Within r²SCAN, ThUSb₂ in P4/mmm is found to have a formation energy of -0.92 eV/atom.

CsLiRu2As2 in P4mm was studied in r2SCAN+rVV10, where its density equals 5.76 g/cm³, its cohesive energy equals 4.12 eV/atom and its states at Fermi level equals 0.328 per eV per atom.

Ba₂PdAg in P2₁/m was studied in r²SCAN, where its density equals 6.06 g/cm³, its cohesive energy equals 3.19 eV/atom and its states at Fermi level equals 0.617 per eV per atom.

Within r2SCAN+rVV10, a (100)-oriented rock-salt YP surface is found to have a surface energy of 0.97 J/m2.

HfO2: polar orthorhombic HfO2 with 2 Si added, and 2 Hf and 1 O removed, in charge state +2, structure e3ce49 was studied in PBEsol, where its energy from the start equals -0.88 eV.

SrBe₃O₄ in P-62c was studied in r2SCAN+rVV10, where its density equals 3.67 g/cm³, its energy above competing phases equals -4 meV/atom and its cohesive energy equals 6.16 eV/atom.

In experiments on La2ZrS5 (Pnma), the volume is 21.71 Å³/atom (100 K, diffraction). La₂ZrS₅ in Pnma was studied in r²SCAN, where its volume equals 22.2 Å³/atom.

Rb₂HfTeO₆ in Fm-3m was studied in r²SCAN, where its volume equals 13.3 Å³/atom.

SnSe containing 10^20.2 Na atoms/cm³, grown at 700 °C and anion richness 0.6 (0 = anion-poor, 1 = anion-rich) was studied in HSE (33% exact exchange) defect energies in mass action (remark: in holes, at the solubility limit), where its log10 of the doping limit per cm³ equals 20.07.

Within r2SCAN+rVV10, RbSiHSe in P2₁/m is found to have a formation energy of -0.68 eV/atom.

Within the study of a defect (r2SCAN+rVV10, against HSE06's band edges, with one trapped carrier's self-interaction removed), interstitial hydrogen (Hᵢ) in KTlBr₂ in R-3m is found to have a defect's formation energy in mid-gap, under the growth that favours it of 2.39 eV.

Experimentally, As2O3 (phase not stated) has a cohesive energy of 4.16 eV per atom (heats of formation). Experimentally, As2O3 (phase not stated) has a density of 3.865 g/cm³ (289 K, specific gravity 60/60 F). As₂O₃ in Pna2₁ was studied in r²SCAN, where its density equals 3.88 g/cm³, its energy above competing phases equals 27 meV/atom and its cohesive energy equals 4.09 eV/atom.

Within r²SCAN, a (001)-oriented Ba₄Pd₅P₃ surface in P1 is found to have a surface energy of 0.68 J/m2.

Si-BPO₄ (ATS, H⁺ form) was studied in the DFT code (rVV10), where its binding of NH3 equals 140 kJ/mol, its binding of H2O equals 62.7 kJ/mol, its binding of PH3 equals 55.6 kJ/mol and its largest sphere that passes equals 5.2 Å.

Nd₄PO₄I in Cmcm was studied in HSE (remark: 4f levels left out), where its calculated least direct gap equals 0.77 eV.

Within r²SCAN, LiPt₂Al in Fm-3m is found to have a volume of 13.3 Å³/atom.

Measurements on BaAg2SiSe4 (I-42m) find a density of 5.631 g/cm³ (tetragonal, calculated from X-ray cell). BaAg2SiSe4 in I-42m was studied in r²SCAN, where its density equals 5.50 g/cm³, its energy above competing phases equals -14 meV/atom and its cohesive energy equals 3.75 eV/atom.

the Pt/Co₂/Pt₂/Ag₂ stack was studied in GGA-PBEsol, where its strain energy of magnet and cap equals 1.74 J/m².

a (100)-oriented Li₂BaTiS₄ surface in I-42m was studied in band alignment in G0W0 (on r2SCAN's bands), where its ionisation energy by G0W0 equals 7.64 eV and its electron affinity by G0W0 at the most stable face equals 3.86 eV.

Within GGA-PBEsol, NiRhSb₂Te₂ in P-1 is found to have a formation energy of -0.36 eV/atom.

Pd₂SnGe in P2₁/m was studied in r²SCAN, where its magnetic moment equals 0.00 μB/atom.

Experimentally, CaSc2O4 (Pnma) has a volume of 11.80 Å³/atom (diffraction). CaSc₂O₄ in Pnma was studied in r²SCAN, where its volume equals 11.7 Å³/atom.

Ac2BiI2 in R-3m was studied in rev-vdW-DF2, where its density equals 7.06 g/cm³, its energy above competing phases equals 9 meV/atom and its states at Fermi level equals 0.37 per eV per atom.

a (111)-oriented Heusler Rh₂ZrSn surface was studied in r²SCAN, where its work function equals 4.72 eV.